DFT results

1. tetragonal magnesium fluoride, +1% biaxial strain in the (001) plane, other dimensions held: r²SCAN calculated bandgap 7.92 eV; vs expt.: unstrained MgF2 (P42/mnm): band gap = 12.4 eV (reflectance)
2. Li₂Te₂V (P4̄m2, tetragonal): rSCAN calculated bandgap 0.00 eV
3. titanium orthosilicate (TiSiO₄) (Pmc2₁, orthorhombic): r²SCAN calculated bandgap 4.02 eV
4. O₆PbSnSr₂ (P4/mmm, tetragonal), at 5 GPa: LAK calculated bandgap 1.15 eV
5. AsCaO₆V (Cm, monoclinic), -0.5% biaxial strain in the (001) plane: r²SCAN calculated bandgap 2.56 eV
6. arsenic tritelluride (As₂Te₃), atomically thin sheet, +1.5% uniaxial strain along a shortest lattice vector: HSE calculated bandgap 0.95 eV
7. anatase hafnia: LDA calculated bandgap 4.24 eV; vs expt.: HfO2 (phase not stated): band gap = 5.8 eV (approximate value)
8. GeO₈Zr₃ (Immm, orthorhombic): GW (G₀W₀@PBE) calculated bandgap 3.46 eV